At the r²SCAN level, CeCoSi (Pnma) (remark: the magnetic order is undecided) shows a maximum on-site magnetic moment of 1.16 Bohr magnetons, a magnetization of 0.19 T, an absolute spin polarisation at the Fermi level of 15 % and an energetic preference for ferromagnetism over the lowest-lying alternative ordering of 3 meV per magnetic atom.

According to HSE06, Cu₂O₃Pb (Pmmn) has a maximum on-site magnetic moment of 0.69 Bohr magnetons and a magnetization of 0.00 T.

According to r²SCAN, CrV₂W (Fm3̄m) has a maximum on-site magnetic moment of 1.61 Bohr magnetons, a magnetization of 0.00 T and an absolute spin polarisation at the Fermi level of 0.00 %.

According to r2SCAN+rVV10, Bi₂MnSe₄ (C2/m) has a maximum on-site magnetic moment of 4.38 Bohr magnetons, a magnetization of 0.00 T and an energetic preference for ferromagnetism over the lowest-lying alternative ordering of -14 meV per magnetic atom. Experimentally, it has an ordered moment of 3.45 μB (single crystal, for Mn, 4.2 K, single-crystal neutron diffraction).

According to r2SCAN+rVV10, MnReS₃₆W₁₆ (Pm) has a maximum on-site magnetic moment of 2.18 Bohr magnetons, a magnetization of 0.00 T and an energetic preference for ferromagnetism over the lowest-lying alternative ordering of -2 meV per magnetic atom.

According to r²SCAN, AlTc₂V₃ (Cmmm) (remark: the magnetic order is undecided) has a maximum on-site magnetic moment of 0.89 Bohr magnetons, a magnetization of 0.23 T, an absolute spin polarisation at the Fermi level of 64 % and an energetic preference for ferromagnetism over the lowest-lying alternative ordering of 1 meV per magnetic atom.

At the r2SCAN+U level, Ca₃O₄V (R3̄m) shows a maximum on-site magnetic moment of 2.24 Bohr magnetons, a magnetization of 0.00 T and an energetic preference for ferromagnetism over the lowest-lying alternative ordering of -89 meV per magnetic atom.

According to r²SCAN, N₁₈Zr₁₇ (R3̄m) (remark: the magnetic order is undecided) has a maximum on-site magnetic moment of 0.11 Bohr magnetons, a magnetization of 0.03 T and an absolute spin polarisation at the Fermi level of 36 %.

According to r²SCAN, CoNi5 (P4/mmm) has a maximum on-site magnetic moment of 2.00 Bohr magnetons, a magnetization of 1.01 T, an absolute spin polarisation at the Fermi level of 73 % and an energetic preference for ferromagnetism over the lowest-lying alternative ordering of 25 meV per magnetic atom.

At the r²SCAN level, Fe2VSi (Ama2) shows a maximum on-site magnetic moment of 2.47 Bohr magnetons, a magnetization of 0.91 T, an absolute spin polarisation at the Fermi level of 11 % and an energetic preference for ferromagnetism over the lowest-lying alternative ordering of 14 meV per magnetic atom.

According to r²SCAN, CrCsMnN₄Sr (Pbcm) (remark: the magnetic order is undecided) has a maximum on-site magnetic moment of 1.10 Bohr magnetons, a magnetization of 0.00 T and an absolute spin polarisation at the Fermi level of 0.00 %.

At the r2SCAN+rVV10 level, Al₈Cr₇Se₂₀ (C2/m) (remark: the magnetic order is undecided) shows a maximum on-site magnetic moment of 3.52 Bohr magnetons, a magnetization of 0.38 T, an absolute spin polarisation at the Fermi level of 100 % and an energetic preference for ferromagnetism over the lowest-lying alternative ordering of 0.0 meV per magnetic atom.

At the r²SCAN level, B₂Co₂Fe₃ (Cmmm) shows a maximum on-site magnetic moment of 3.10 Bohr magnetons, a magnetization of 1.92 T, an absolute spin polarisation at the Fermi level of 48 % and an energetic preference for ferromagnetism over the lowest-lying alternative ordering of 7 meV per magnetic atom.

At the r2SCAN+U level, La15AgCu16O48 (R32) shows a maximum on-site magnetic moment of 0.77 Bohr magnetons, a magnetization of 0.01 T, an absolute spin polarisation at the Fermi level of 43 % and an energetic preference for ferromagnetism over the lowest-lying alternative ordering of -128 meV per magnetic atom.

At the r²SCAN level, KO₆Rh₃ (P6̄m2) (remark: the magnetic order is undecided) shows a maximum on-site magnetic moment of 0.15 Bohr magnetons, a magnetization of 0.06 T and an absolute spin polarisation at the Fermi level of 41 %.

At the HSE06 level, MnTi3O8 (C2/m) (remark: the magnetic order is undecided) shows a maximum on-site magnetic moment of 2.63 Bohr magnetons, a magnetization of 0.24 T and an energetic preference for ferromagnetism over the lowest-lying alternative ordering of 0.0 meV per magnetic atom.

At the r2SCAN+U+rVV10 level, Cu₂NaO₄ (I4₁/a) shows a maximum on-site magnetic moment of 0.22 Bohr magnetons, a magnetization of 0.15 T, an absolute spin polarisation at the Fermi level of 100 % and an energetic preference for ferromagnetism over the lowest-lying alternative ordering of 8.6 meV per magnetic atom.

At the HSE06 level, brownmillerite-type Ca₂FeGaO₅ shows a maximum on-site magnetic moment of 3.94 Bohr magnetons, a magnetization of 0.00 T and an energetic preference for ferromagnetism over the lowest-lying alternative ordering of -182 meV per magnetic atom.

According to r²SCAN, B₄Tl₂Zr₃ (P3̄m1) has a maximum on-site magnetic moment of 0.11 Bohr magnetons, a magnetization of 0.06 T, an absolute spin polarisation at the Fermi level of 28 % and an energetic preference for ferromagnetism over the lowest-lying alternative ordering of 6 meV per magnetic atom.

According to r²SCAN, CuFe₂Pd (P4mm) has a maximum on-site magnetic moment of 3.12 Bohr magnetons, a magnetization of 1.42 T, an absolute spin polarisation at the Fermi level of 70 % and an energetic preference for ferromagnetism over the lowest-lying alternative ordering of 26 meV per magnetic atom.

According to r2SCAN+U, CrO₃V (Ibca) (remark: the magnetic order is undecided) has a maximum on-site magnetic moment of 2.46 Bohr magnetons, a magnetization of 0.69 T and an energetic preference for ferromagnetism over the lowest-lying alternative ordering of -1 meV per magnetic atom.

According to r²SCAN, CrGdO₄ (I4₁/amd) (remark: the magnetic order is undecided) has a maximum on-site magnetic moment of 6.89 Bohr magnetons, a magnetization of 0.14 T and an energetic preference for ferromagnetism over the lowest-lying alternative ordering of 0.0 meV per magnetic atom. In the lab, it shows an ordered moment of 6.8 μB (for Gd, 2 K, neutron powder diffraction) and a saturation moment per atom of 1.312 μB (powder, 4 K, SQUID magnetometry at 9 T).

At the r²SCAN level, Sc2ZrGa (P-3m1) (remark: the magnetic order is undecided) shows a maximum on-site magnetic moment of 0.44 Bohr magnetons, a magnetization of 0.12 T, an absolute spin polarisation at the Fermi level of 56 % and an energetic preference for ferromagnetism over the lowest-lying alternative ordering of 0.0 meV per magnetic atom.

According to r²SCAN, RbIrO3 (P63/mmc) has a maximum on-site magnetic moment of 0.50 Bohr magnetons and a magnetization of 0.00 T.